DFT (PBEsol) run on C14 Laves phase TiFe2, +1% biaxial strain in the (11-20) plane finished: lattice constant a = 4.659 Å, lattice constant c = 7.703 Å, density = 7.391 g/cm³, mean distance to the nearest neighbour = 2.420 Å, shortest distance from Ti to its first shell of neighbours = 2.701 Å, longest distance from Ti to its first shell of neighbours = 2.878 Å; vs expt.: unstrained TiFe2 (P63/mmc): a = 4.785, c = 7.799 Å (diffraction)
DFT (PBE) run on Lu4AlNbO10 (Cc), +3% biaxial strain in the (001) plane finished: lattice constant a = 15.30 Å, lattice constant b = 7.059 Å, lattice constant c = 10.55 Å, density = 6.769 g/cm³, mean distance to the nearest neighbour = 1.948 Å, shortest distance from Al to its first shell of neighbours = 1.782 Å
DFT (PBE) run on trigonal Zr2InS3 (P-3m1), at 1.5 GPa finished: lattice constant a = 3.655 Å, lattice constant c = 11.07 Å, density = 5.101 g/cm³, mean distance to the nearest neighbour = 2.699 Å, shortest distance from In to its first shell of neighbours = 3.320 Å, longest distance from In to its first shell of neighbours = 3.655 Å
DFT (PBEsol) run on rutile VO2 finished: lattice constant a = 4.540 Å, lattice constant c = 2.807 Å, density = 4.762 g/cm³, mean distance to the nearest neighbour = 1.907 Å, shortest distance from O to its first shell of neighbours = 1.907 Å, longest distance from O to its first shell of neighbours = 1.919 Å; vs expt.: a = 4.54 Å (rutile, X-ray diffraction), density = 4.65 g/cm³ (tetragonal, theoretical density)
DFT (PBEsol) run on hexagonal Ti3Co3Ge2Si (P-6), -1% biaxial strain in the (0001) plane finished: lattice constant a = 5.974 Å, lattice constant c = 3.761 Å, density = 7.053 g/cm³, mean distance to the nearest neighbour = 2.387 Å, shortest distance from Si to its first shell of neighbours = 2.272 Å, longest distance from Si to its first shell of neighbours = 2.557 Å
DFT (PBEsol) run on orthorhombic TiWSi4 (Amm2) finished: lattice constant a = 3.873 Å, lattice constant b = 3.348 Å, lattice constant c = 12.76 Å, density = 6.908 g/cm³, mean distance to the nearest neighbour = 2.554 Å, shortest distance from Ti to its first shell of neighbours = 2.610 Å
DFT (PBE) run on Ru2Co2CuAl3 (P2/m), +1.5% biaxial strain in the (001) plane finished: lattice constant a = 5.908 Å, lattice constant b = 2.997 Å, lattice constant c = 6.444 Å, density = 7.575 g/cm³, mean distance to the nearest neighbour = 2.523 Å, shortest distance from Co to its first shell of neighbours = 2.506 Å
DFT (PBEsol) run on monoclinic CuCo2CrO4 (C2/m), +1% biaxial strain in the (001) plane finished: lattice constant a = 11.59 Å, lattice constant b = 2.876 Å, lattice constant c = 4.882 Å, density = 6.148 g/cm³, mean distance to the nearest neighbour = 1.892 Å, shortest distance from Cr to its first shell of neighbours = 1.893 Å
DFT (PBEsol) run on orthorhombic W3GeSi5 (Fmm2) finished: lattice constant a = 4.555 Å, lattice constant b = 13.66 Å, lattice constant c = 7.875 Å, density = 10.36 g/cm³, mean distance to the nearest neighbour = 2.592 Å, shortest distance from Ge to its first shell of neighbours = 2.613 Å
DFT (PBEsol) run on rhombohedral SiC (R3m), at 9 GPa finished: lattice constant a = 2.811 Å, lattice constant c = 34.97 Å, density = 3.338 g/cm³, mean distance to the nearest neighbour = 1.785 Å, shortest distance from C to its first shell of neighbours = 1.505 Å, longest distance from C to its first shell of neighbours = 1.874 Å; vs expt.: SiC (alpha, wurtzite, P63mc) at ambient pressure: density = 3.21 g/cm³ (300 K)
DFT (PBEsol) run on hexagonal Ge3Hf3N8 (P-6), +2% biaxial strain in the (0001) plane finished: lattice constant a = 8.685 Å, lattice constant c = 3.214 Å, density = 6.845 g/cm³, mean distance to the nearest neighbour = 1.920 Å, shortest distance from Hf to its first shell of neighbours = 2.014 Å, longest distance from Hf to its first shell of neighbours = 2.096 Å
PBE+U run on CoTeO4 (P21/c) finished: lattice constant a = 5.645 Å, lattice constant b = 4.737 Å, lattice constant c = 5.647 Å, β of the conventional cell = 112.9 °; vs expt.: a = 5.564, c = 5.542 Å (dirutile-type monoclinic, single crystal, 298 K, P21/c setting, single-crystal X-ray diffraction, on the paper's own axes)
DFT (PBE) run on GeBiSbTe4 (P2/m), +2% biaxial strain in the (100) plane finished: lattice constant a = 7.361 Å, lattice constant b = 4.434 Å, lattice constant c = 13.93 Å, density = 6.817 g/cm³, mean distance to the nearest neighbour = 2.983 Å, shortest distance from Te to its first shell of neighbours = 2.924 Å
DFT (PBEsol) run on Sr5Si3 (I4/mcm) finished: lattice constant a = 7.973 Å, lattice constant c = 15.65 Å, density = 3.488 g/cm³, mean distance to the nearest neighbour = 3.058 Å, shortest distance from Si to its first shell of neighbours = 2.436 Å, longest distance from Si to its first shell of neighbours = 3.382 Å; vs expt.: a = 8.089, c = 15.733 Å (298 K, diffraction)
DFT (PBEsol) run on rhombohedral Y2Sc5N7 (R-3m) finished: lattice constant a = 3.243 Å, lattice constant c = 55.59 Å, density = 4.926 g/cm³, mean distance to the nearest neighbour = 2.280 Å
DFT (PBEsol) run on monoclinic InGaPSb (Cm), -2.4% uniaxial strain along [001] finished: lattice constant a = 14.05 Å, lattice constant b = 4.267 Å, lattice constant c = 11.72 Å, density = 5.273 g/cm³, mean distance to the nearest neighbour = 2.477 Å, shortest distance from Sb to its first shell of neighbours = 2.606 Å